DFT results

| Compound | Space group | System | Method | Remark | Result | measured |
|---|---|---|---|---|---|---|
| Cs2RbI3 | I4/mmm | neutral Cs-on-Rb antisite, 30-atom cell, from the pure elements | MACE-MPA-0 (machine-learned potential) | - | energy of formation -0.12 eV | - |
| Mg2HgZn2Te5 | R3m | (11-20) surface, 4.5 Å film | PBE | - | surface energy 0.18 J/m^2 | - |
| WTiO4 (010) surface | No. 65 | film thickness 6.9 Å | r2SCAN | - | average DOS within approximately ±0.2 eV of the Fermi level 0.722 states/eV per atom | - |
| 1T-TiSe2 | P-3m1 | - | PBE+D2 | - | E_f -1.13 eV per atom | - |
| InGa2Al2As5 | R3m | Sn substituting for As (next to 4 Al), 1 in 20 | PBEsol | doubtful: the moment doesn't fit the electron count, so bands are partly filled on this k-mesh | net spin magnetic moment per cell 0.506 Bohr magnetons; maximum site-projected spin moment 0.055 Bohr magnetons | - |
| cubic lithium antimonide (110) surface | - | film thickness 18.5 Å | PET-OMat-S (machine-learned potential) | - | surface energy 0.54 J/m^2 | - |
| FeMn | No. 123 | - | LDA | doubtful | computed energy band gap 0.00 eV | - |
| SnGeO4 (100) surface | No. 119 | film thickness 3.9 Å | RPBE | - | ionization energy 7.45 eV | - |
| Ge2SiC | No. 160 | - | r2SCAN | - | computed energy band gap 0.00 eV | - |
| VTaO4 (100) surface | No. 65 | film thickness 13.2 Å | PBE | - | total magnetic moment per atom 0.32 μB/atom | - |
| wurtzite InAs | P63mc | neutral As-on-In antisite, under -3% of biaxial strain in the (0001) plane, 36-atom cell | B3LYP | doubtful: the step to a band edge, which was taken from another method's bands, may not hold here | computed maximum gap around the Fermi energy 1.261 eV; computed E_gap (HOMO-LUMO) 1.261 eV | InAs (wurtzite, P63mc): band gap 0.44 eV (nanostructure, 300 K, polarized photocurrent spectroscopy) |
| HfO2 (hafnium oxide) | No. 137 | (100) face, film thickness 7.2 Å | PBE | - | electron affinity χ 2.09 eV | HfO2 (phase not stated): electron affinity 2.5 eV |
| hexagonal NiSe | P63/mmc | (10-10) surface, 9.5 Å film | LDA | - | average DOS within approximately ±0.2 eV of the Fermi level 0.731 states/eV per atom | - |
| DyBi2O4Cl | No. 123 | - | PBE | - | cell length a 3.903 Å; lattice parameter c 9.102 Å | a = 3.855, c = 8.893 Å (diffraction) |
| Sr2GaAl2Ge | No. 25 | - | PBEsol | - | cell length a 4.347 Å; unit-cell edge length b 4.704 Å; lattice parameter c 7.516 Å | - |
| Tl4BrCl3 | No. 221 | - | MACE-MPA-0 (machine-learned potential) | - | volume per atom 36.0 Å^3/atom | - |
| cubic strontium fluoride (111) surface | - | film thickness 10.0 Å | PBEsol | - | computed energy band gap 6.45 eV | - |
| BeSnAs2 | R3m | (11-20) surface, 7.9 Å film | LDA | - | mean nearest-neighbour (NN) spacing 2.307 Å; height difference between the highest and lowest nuclei in the film 6.539 Å; smallest interatomic separation 2.175 Å | - |
| Bi4Sb2Te9 | No. 8 | two-dimensional (2D) nanosheet, 1-layer | r²SCAN+D4 | doubtful: it includes the strain energy of another functional's geometry | E_f -0.17 eV per atom | - |
| Al2NP | No. 160 | Ge incorporated on the P sublattice (GeP), sublattice concentration 1/7 | PBE+D3(BJ) | - | cell length a 3.442 Å; lattice parameter c 17.75 Å; mean dopant–neighbour distance over the 4 closest atoms 2.413 Å; ΔV/V (per-atom volumes) -1.716 % | - |
| GeSi2N4 | Cc | Cr substituting for Ge, 1 in 4 | PBEsol | - | computed maximum gap around the Fermi energy 0.745 eV; computed E_gap (HOMO-LUMO) 0.745 eV | - |
| In6AlPAs6 | P1 | neutral P interstitial, 28-atom cell | r2SCAN | - | largest displacement of a host atom 0.936 Å | - |
| InGa5P5As | P3m1 | neutral As-on-In antisite, 48-atom cell, from the pure elements | PBE | - | energy of formation 1.51 eV | - |
| CrSi2 (chromium disilicide) | No. 139 | - | PW91 | - | computed energy band gap 0.00 eV | CrSi2 (P6222): band gap 0.34 eV (300 K, bulk sample) |
| Rh3Te4 (001) surface | No. 12 | film thickness 11.8 Å | PW91 | - | workfunction 4.76 eV | - |
| IrNiCuAl3 (110) surface | No. 99 | film thickness 4.2 Å | PBE | - | mean nearest-neighbour (NN) spacing 2.496 Å; height difference between the highest and lowest nuclei in the film 2.219 Å; smallest interatomic separation 2.418 Å | - |
| Pb2Sn4Se3Te3 | No. 10 | Bi incorporated on the Sn sublattice (BiSn) (site 2 of 2), sublattice concentration 1/8 | r2SCAN | - | computed E_gap (HOMO-LUMO) 0.000 eV | - |
| Tl6TaNbSe8 | No. 215 | - | HSEsol | - | computed energy band gap 2.83 eV | - |
| AgGaSn2O6 | No. 146 | neutral Sn self-interstitial (Sn_i), supercell size: 40 atoms | PBE | doubtful: the average over energy may be far from the value at the Fermi level itself, and can even change the other way | average DOS within approximately ±0.4 eV of the Fermi level 0.029 states/eV per atom | - |
| rock-salt AlAs | Fm-3m | neutral As vacancy, 54-atom cell | PBEsol | - | average DOS within approximately ±0.4 eV of the Fermi level 0.322 states/eV per atom | - |
| rhombohedral bismuth ferrite | No. 161 | neutral antisite Bi on the Fe sublattice (BiFe), 30-atom simulation cell, with respect to the elemental phases | optB88-vdW | doubtful: it includes the strain energy of another functional's geometry | energy of formation 3.10 eV | - |
| InAlO3 | No. 8 | - | PBE+D3 | doubtful: it includes the strain energy of another functional's geometry | E_f -2.16 eV per atom | - |